Rb4NiO4 (C2/m), (010) surface plane, 12.7 Å film by DFT (PBEsol) → work function Φ 3.46 eV
TaSn2S4Se2 (C2/m), sheet, 2 layers by HSE06+D3(BJ) → mean density of states in a window of roughly ±0.2 eV centred on EF 0.154 states/eV per atom
KAg2VO4 (I-42m), (100) surface plane, 11.6 Å film by PET-MAD-S 1.6+D3(BJ) (machine-learned potential) → surface energy per unit area 0.54 J/m^2
In4GaP5 (I-4) by PET-MAD-S 1.6+D3(BJ) (machine-learned potential) (remark: without LO-TO splitting) → highest-frequency Γ mode without LO–TO splitting 354 cm-1
LaY3Ru4Pb4Si4 (Cm) by DFT (PBEsol) → mean density of states in a window of roughly ±0.4 eV centred on EF 0.402 states/eV per atom, energy of mixing ΔE_mix (reference states: LaRuPbSi and YRuPbSi, both in space group P21/m) 5.144 meV/atom
SrLaFeSnO6 (Pc) by HSE06 hybrid DFT (remark: not the ground state) → a-axis length 5.627 Å, unit-cell parameter b 5.675 Å, cell length c 9.748 Å
Ba3Cu2Fe2O5Se2 (Fmmm), Zn substituting for Cu, 1 in 4 by DFT (PBEsol) (remark: not the ground state; doubtful: it relaxed to a cell whose proportions differ from the given one's by over 8%) → mean density of states in a window of roughly ±0.4 eV centred on EF 0.304 states/eV per atom, spin polarization near the Fermi level -45.66 %, total magnetization of the cell 15.9 μ_B, largest atomic spin magnetic moment 3.141 μ_B
MgHg2Te3 (Cc) by r2SCAN+D3(BJ) → volume 34.2 Å³/atom
YCu4P2 (P4_2/mnm), (001) surface plane, 5.6 Å film by optB86b-vdW → work function Φ 4.32 eV
Cs3F2Cl (P-3m1), (10-10) surface, 15.2 Å film by r2SCAN meta-GGA → electron affinity 0.82 eV
In3Ga2AlGeSb5 (Fmm2), middle pair by optB86b-vdW (remark: doubtful: it includes the strain energy of another functional's geometry) → E(pair) − E(isolated defects) -0.012 eV
TiPtO4 (I4_1md) by HSE06 hybrid DFT → calculated bandgap 2.33 eV
Pd3Se4 (R-3m), neutral Se monovacancy (site 2 of 2), 28-atom cell, Pd-rich by HSE06 hybrid DFT (remark: doubtful: it includes the strain energy of another functional's geometry) → energy of formation 0.04 eV
AgBS2, film, in (100) orientation,, about 13 Å thick (on the ordered crystal's own axes), with O for the outermost S by HSE06 hybrid DFT → calculated bandgap 2.38 eV
In4Ga3Sb7 (I-4m2), Ge dopant on a Ga site (site 2 of 2), 1 in 6 by PET-MAD-S 1.6 (machine-learned potential) → substitution energy 0.87 eV
Mn2Al3Si2 (Cm) by DFT (PBEsol) → mean density of states in a window of roughly ±0.4 eV centred on EF 0.558 states/eV per atom, spin polarization near the Fermi level -8.85 %, largest atomic spin magnetic moment 0.135 μ_B
M-YTaO4 (C2/c), La dopant on an Y site, 25% La by DFT (PBEsol) → calculated largest energy gap near the Fermi level 4.042 eV, calculated electronic gap between occupied and empty levels 4.042 eV [measured: undoped YTaO4 (C2/c): band gap 5.0 eV (transmittance)]
Ta3TiV2C6 (P3m1), neutral Ti vacancy, 48-atom cell by MS0 → mean density of states in a window of roughly ±0.4 eV centred on EF 0.327 states/eV per atom
GeSi3C3Sn (P3m1), neutral Sn monovacancy (site 1 of 2), 48-atom cell, from the pure elements by r2SCAN+SOC (remark: doubtful: it includes the strain energy of another functional's geometry) → energy of formation 3.81 eV
YMgZn11 (P1), far pair by TM → mean density of states in a window of roughly ±0.4 eV centred on EF 0.241 states/eV per atom
NbW2Mo3 (Cmmm), (010) surface plane, 14.2 Å film by r2SCAN meta-GGA → mean density of states in a window of roughly ±0.2 eV centred on EF 0.979 states/eV per atom
Mg2RuCoSb2 (C2/c), Al substituting for Co, 1 in 4 by r2SCAN meta-GGA (remark: doubtful) → mean density of states in a window of roughly ±0.4 eV centred on EF 0.402 states/eV per atom, total magnetization of the cell 3.912 μ_B, largest atomic spin magnetic moment 1.446 μ_B
BaHfN2 (P4/nmm), In substituting for Hf, 1 in 8 by HSE06 hybrid DFT → calculated electronic gap between occupied and empty levels 0.000 eV
Ba3Zn2Sn2 (C2/m), neutral Sn self-interstitial, 28-atom cell, from the pure elements by HSE06 hybrid DFT (remark: doubtful: it includes the strain energy of another functional's geometry) → energy of formation -0.24 eV